{"formula": "LiNbSe3", "sg": "R-3c", "xc": "PBEsol", "computed Eg [eV]": 0.00}
{"formula": "As2 Au3 Zn3", "sg": "Pmm2, orthorhombic", "xc": "rSCAN", "computed Eg [eV]": 0.00}
{"formula": "Ag1 Mn1 O2", "sg": "P63/mmc, hexagonal", "case": "constrained to the AgNiO2 lattice", "xc": "vdW-DF", "computed Eg [eV]": 0.00, "experiment": "unstrained Ag1 Mn1 O2 (C2/m): band gap 1.43 eV (powder, indirect optical transition)"}
{"formula": "InB2N3", "sg": "R32", "xc": "r2SCAN+rVV10", "computed Eg [eV]": 0.00}
{"formula": "C6 Si5 V1", "sg": "P-4m2, tetragonal", "case": "5 GPa", "xc": "PBEsol", "computed Eg [eV]": 0.00}
{"formula": "cadmium metastannate", "sg": "R32, rhombohedral", "xc": "r2SCAN", "computed Eg [eV]": 1.05, "experiment": "CdSnO3 (Pnma): band gap 3.0 eV (powder)"}
{"formula": "Ca1 O3 Pt1", "sg": "Cmcm, orthorhombic", "xc": "HSE03", "computed Eg [eV]": 2.86}
{"formula": "ordered WHfSe3.5Te0.5", "sg": "P3m1, trigonal", "xc": "PBE+D3(BJ)", "computed Eg [eV]": 0.00}
{"formula": "yttrium metaborate", "sg": "Ibam, orthorhombic", "case": "under biaxial strain of -1.2% in the (100) plane", "xc": "PBEsol", "computed Eg [eV]": 5.07}
{"formula": "ordered ZnS0.5Se0.5", "sg": "P3m1, trigonal", "case": "-3.6% biaxial strain in (0001), no Poisson relaxation", "xc": "PBEsol", "computed Eg [eV]": 1.58}
{"formula": "C2 Mo1 Ti1", "sg": "R-3m, rhombohedral", "xc": "PBE", "computed Eg [eV]": 0.00}
{"formula": "ordered CdSe0.25Te0.75", "sg": "R3m, rhombohedral", "case": "under biaxial strain of +3% in the (10-10) plane", "xc": "PBE0", "computed Eg [eV]": 1.37}
{"formula": "ordered GeS0.5Se0.5", "sg": "Pmn21, orthorhombic", "xc": "GW (G0W0@PBE)", "computed Eg [eV]": 1.10, "experiment": "GeS0.5Se0.5 (alloy, Pnma): band gap 1.38 eV (polarised absorption and photoreflectance)"}
{"formula": "Al1 Ga2 In3 N6", "sg": "P31m, trigonal", "xc": "LDA", "computed Eg [eV]": 0.69}
{"formula": "TiPtSi2", "sg": "Pmn21", "case": "+0.75% biaxial strain in the (001) plane", "xc": "optB88-vdW", "computed Eg [eV]": 0.00}
{"formula": "SiGe2C", "sg": "P-4m2", "case": "+0.5% uniaxial strain along [100]", "xc": "PBE", "computed Eg [eV]": 0.00}
{"formula": "ordered Ga2.5Al0.5N2P", "sg": "P3m1, trigonal", "xc": "PBE", "computed Eg [eV]": 0.00}
{"formula": "3C-silicon carbide", "xc": "r2SCAN", "computed Eg [eV]": 1.72, "experiment": "band gap 2.2 eV (3C, 298 K)"}
{"formula": "W3MoS5Se3", "sg": "Pm", "case": "at 6 GPa", "xc": "LDA", "computed Eg [eV]": 0.58}
{"formula": "ordered Sn0.2Si0.8", "sg": "Cm, monoclinic", "case": "under biaxial strain of +1.2% in the (001) plane", "xc": "HSEsol", "computed Eg [eV]": 0.63}
{"formula": "Al1 As3 Ga1 In1", "sg": "Cm, monoclinic", "case": "uniaxially strained by -1% along [001]", "xc": "HSE06@PBE", "computed Eg [eV]": 1.33}
{"formula": "S1 Se1 Ta1", "sg": "P-3m1, trigonal", "case": "ordering with P-3m1 symmetry, 10% of pairs unlike", "xc": "PBE", "computed Eg [eV]": 0.00, "experiment": "S1 Se1 Ta1 (1T, P-3m1): band gap 0 eV (a metal, no gap)"}
{"formula": "diamond-cubic Ge", "sg": "Fd-3m", "xc": "r2SCAN", "computed Eg [eV]": 0.37}
{"formula": "C3 Nb2 Ta1", "sg": "Immm, orthorhombic", "case": "under biaxial strain of +1% in the (001) plane", "xc": "PW91", "computed Eg [eV]": 0.00}
{"formula": "1T-hafnium diselenide", "xc": "PBE0", "computed Eg [eV]": 1.64, "experiment": "band gap 1.1 eV"}
{"formula": "rutile stannic oxide", "sg": "P42/mnm, tetragonal", "xc": "PBEsol+U", "computed Eg [eV]": 0.89, "experiment": "band gap 3.6 eV (n-type)"}
{"formula": "manganese arsenide", "sg": "P63/mmc, hexagonal", "case": "input structure: wurtzite (B4)", "xc": "r2SCAN", "remark": "not the ground state", "computed Eg [eV]": 0.00, "experiment": "band gap 0 eV (metallic, no gap)"}
{"formula": "Pt1 S4 Zr1", "sg": "C2/m, monoclinic", "case": "under biaxial strain of +1.5% in the (100) plane", "xc": "LDA (VWN)", "computed Eg [eV]": 0.19}
{"formula": "ordered Hf0.75Zr0.25O2", "sg": "Amm2, orthorhombic", "xc": "LDA", "computed Eg [eV]": 4.33}
{"formula": "C1 Nb1 Ta1", "sg": "P-3m1, trigonal", "case": "under biaxial strain of -1.5% in the (11-20) plane", "xc": "HSE06", "computed Eg [eV]": 0.00}
{"formula": "Cs1 O2 Y1", "sg": "P63/mmc, hexagonal", "case": "1.5 GPa", "xc": "PBE", "computed Eg [eV]": 2.87}
{"formula": "ordered Mg0.5Cd0.5S0.5Se0.5", "sg": "Pmm2, orthorhombic", "case": "uniaxially strained by -0.5% along [010]", "xc": "HSE06@PBE", "computed Eg [eV]": 2.57}